First-principles data

* TaP(001) (I41md)/LaCd(110) (Pm-3m) stack: r²SCAN+rVV10 (remark: the work of separation and contact potential missed their lab checks) W_sep 2.17 J/m², work function difference (TaP minus LaCd) 1.16 eV
* Sr2(CN2)F2 [P-3m1], temp. 300 K: DFT-r2SCAN κ-weighted median phonon group velocity for transport along the most conductive direction 2.2 km s⁻¹, median relaxation time τ of the heat carriers in the direction of maximum thermal conductivity 10 ps
* Sr6ZnOs2O12 [C2/m], 189Os Mössbauer parameters: DFT-r2SCAN nuclear quadrupole coupling constant of osmium 1.95 mm/s, main component Vzz of the EFG tensor at Os 2.74 ×10²¹ V/m², electric field gradient asymmetry η at the osmium nucleus 0.30
* CaSc2Pt2 [I4/mmm]: DFT-r2SCAN main component Vzz of the EFG tensor at Pt -27.4 ×10²¹ V/m², electric field gradient asymmetry η at the platinum nucleus 0.00
* SnTe3O8 [Ia-3], point defect Te_Sn, under the most favorable growth conditions for the defect: r²SCAN with HSE06 band edges (remark: further charges may be stable) energy of defect formation with the Fermi level at the gap centre 0.80 eV
* La4AuIn3 [P4/mmm]: DFT-r2SCAN main component Vzz of the EFG tensor at Au 5.09 ×10²¹ V/m², electric field gradient asymmetry η at the gold nucleus 0.00, Au NQCC (absolute value) 67.3 MHz, highest Au NQR frequency 33.7 MHz
* InPSe3S [P1]: r²SCAN+rVV10 rms vibrational amplitude of Se in the a direction at 298 K 0.115 Å, root-mean-square displacement of selenium atoms along b at 298 K 0.128 Å, rms displacement of Se along c at 298 K 0.137 Å, rms vibrational amplitude of S in the a direction at 298 K 0.134 Å, root-mean-square displacement of sulfur atoms along b at 298 K 0.110 Å, rms displacement of S along c at 298 K 0.108 Å
* SrFe2O4 [P21/c]: DFT-r2SCAN energy width of the spin-wave spectrum 155 meV, fastest spin-wave speed 42 km s⁻¹, smallest spin wave velocity 34 km s⁻¹
* Ti4Mn3Ir [Pmmm]: DFT-r2SCAN main component Vzz of the EFG tensor at Ir 15.5 ×10²¹ V/m², electric field gradient asymmetry η at the iridium nucleus 0.00, Ir NQCC (absolute value) 306 MHz, highest Ir NQR frequency 153 MHz
* Ag2PO3F [C2/c], point defect Ag_i, under the most favorable growth conditions for the defect: r²SCAN with HSE06 band edges (remark: further charges may be stable) defect formation energy at the valence band maximum (q = +1) -0.43 eV
* a-In0.09As0.15Se0.76: r²SCAN with HSE06's shift theoretical Tauc gap energy ET 1.442 eV
* SrIrF6 [P-1]: DFT-r2SCAN main component Vzz of the EFG tensor at Ir -41.1 ×10²¹ V/m², electric field gradient asymmetry η at the iridium nucleus 0.01
* CaTi2O5 [Pbam], point defect Al_Ti, 4e site at (0, 0, 0.24), most favorable growth conditions for the defect: r²SCAN with HSE06 band edges (remark: further charges may be stable) energy of defect formation with the Fermi level at the gap centre 0.61 eV
* Nb2VIr [Ama2], 193Ir Mössbauer parameters: DFT-r2SCAN quadrupole splitting (QS) at the Ir site -0.36 mm/s, main component Vzz of the EFG tensor at Ir -2.25 ×10²¹ V/m², electric field gradient asymmetry η at the iridium nucleus 0.56
* Ba2PdF6 [Cmce]: r²SCAN + SOC (remark: The holes are so heavy that they may hop rather than move in bands, which the calculation assumes) intrinsic Seebeck coefficient at 900 K -64 μV/K
* cubic ThO2: GW (G0W0 from r²SCAN) theoretical band gap 6.53 eV; vs experimental value: band gap 5.4 eV (fluorite (cubic), single crystal, spectroscopic ellipsometry)
* TaN on a Si(100) substrate: DFT-r2SCAN interfacial energy γ 0.22 J/m²
* Cs2IrAgH6 [P-3m1]: DFT-r2SCAN main component Vzz of the EFG tensor at Ir 8.79 ×10²¹ V/m², electric field gradient asymmetry η at the iridium nucleus 0.00
* Mg3Rh2Pt [Cmmm]: DFT-r2SCAN main component Vzz of the EFG tensor at Pt 7.45 ×10²¹ V/m², electric field gradient asymmetry η at the platinum nucleus 0.13
* orthorhombic BiVO4, point defect Bi_i, under the most favorable growth conditions for the defect: r²SCAN with HSE06 band edges defect formation energy at the valence band maximum (q = +1) 0.50 eV
* Cu2FeOCl2 [Cmc21]: DFT-r2SCAN Néel point 34 K
* Ti2MnAu [P4/mmm]: r²SCAN + SOC anisotropy constant K 2.50 MJ/m³, magnetic anisotropy energy (MAE) 1.0 meV per magnetic atom
* Ba5SrO6 [C2/m], point defect Cl_O, 8j position, fractional coordinates 0.24, 0.34, 0.74, at the defect's most favourable allowed chemical potentials: r²SCAN with HSE06 band edges (remark: further charges may be stable) defect formation energy at the valence band maximum (q = +1) -2.34 eV, defect formation energy at the valence band maximum (q = 0) 1.13 eV
* La2Ir2Si [C2/c], 193Ir Mössbauer parameters: DFT-r2SCAN quadrupole splitting (QS) at the Ir site 6.98 mm/s, main component Vzz of the EFG tensor at Ir 44.1 ×10²¹ V/m², electric field gradient asymmetry η at the iridium nucleus 0.41